DFT-PBEsol predicts that ordered Ge0.25Si0.75O2 [No. 150] (under biaxial strain of -2% in the (0001) plane) has an a-axis lattice constant of 4.965 angstrom, a c-axis lattice parameter of 17.72 angstrom, a D_calc of 2.501 g/cm^3, an average nearest-neighbour interatomic distance of 1.636 angstrom, a shortest O–neighbor distance in the first coordination shell of 1.618 angstrom and an ε_⊥ (normal to the (0001) plane) of 0.541 %.

DFT-PBE predicts that Sr3In [No. 225] has an a-axis lattice constant of 8.660 angstrom, a D_calc of 3.862 g/cm^3 and an average nearest-neighbour interatomic distance of 3.750 angstrom.

DFT-r2SCAN predicts that SnPbSi4Ge6 [Pm] (-3% biaxial strain in the (010) plane) has an a-axis lattice constant of 5.605 angstrom, a unit-cell edge length b of 4.142 angstrom, a c-axis lattice parameter of 11.82 angstrom, a D_calc of 5.286 g/cm^3, an average nearest-neighbour interatomic distance of 2.382 angstrom and a shortest Ge–neighbor distance in the first coordination shell of 2.352 angstrom.

In experiments on TiO2 (Pbcn), a = 4.531, b = 5.501, c = 4.906 Å (powder, on the paper's own axes). In experiments on unstrained TiO2 (srilankite, Pbcn), the density is 4.39 g/cm³. DFT-PBE gives TiO2-II [Pbcn] (-3% uniaxial strain along [010]) an a-axis lattice constant of 4.639 angstrom, a unit-cell edge length b of 5.408 angstrom, a c-axis lattice parameter of 4.958 angstrom, a D_calc of 4.265 g/cm^3, an average nearest-neighbour interatomic distance of 1.883 angstrom and a shortest Ti–neighbor distance in the first coordination shell of 1.883 angstrom.

DFT-PBEsol gives Sc2InN3 [No. 139] an a-axis lattice constant of 3.202 angstrom, a c-axis lattice parameter of 13.68 angstrom, a D_calc of 5.842 g/cm^3 and an average nearest-neighbour interatomic distance of 2.217 angstrom.

DFT-PBEsol gives LaYPt4Ga4 [No. 99] (under biaxial strain of -2% in the (001) plane) an a-axis lattice constant of 4.073 angstrom, a c-axis lattice parameter of 10.97 angstrom, a D_calc of 11.74 g/cm^3, an average nearest-neighbour interatomic distance of 2.622 angstrom, a shortest Ga–neighbor distance in the first coordination shell of 2.435 angstrom and a maximum first-shell bond length around gallium of 2.570 angstrom.

DFT-PBEsol gives K5AgTe3 [No. 189] (at 2 GPa) an a-axis lattice constant of 9.046 angstrom, a c-axis lattice parameter of 4.577 angstrom, a D_calc of 3.513 g/cm^3, an average nearest-neighbour interatomic distance of 3.056 angstrom, a shortest K–neighbor distance in the first coordination shell of 3.178 angstrom and a maximum first-shell bond length around potassium of 3.493 angstrom.

DFT-r2SCAN predicts that Cu15Al4 [No. 123] (under biaxial strain of +3% in the (001) plane) has an a-axis lattice constant of 3.721 angstrom, a c-axis lattice parameter of 17.11 angstrom, a D_calc of 7.439 g/cm^3, an average nearest-neighbour interatomic distance of 2.517 angstrom, a shortest Cu–neighbor distance in the first coordination shell of 2.401 angstrom and a maximum first-shell bond length around copper of 2.631 angstrom.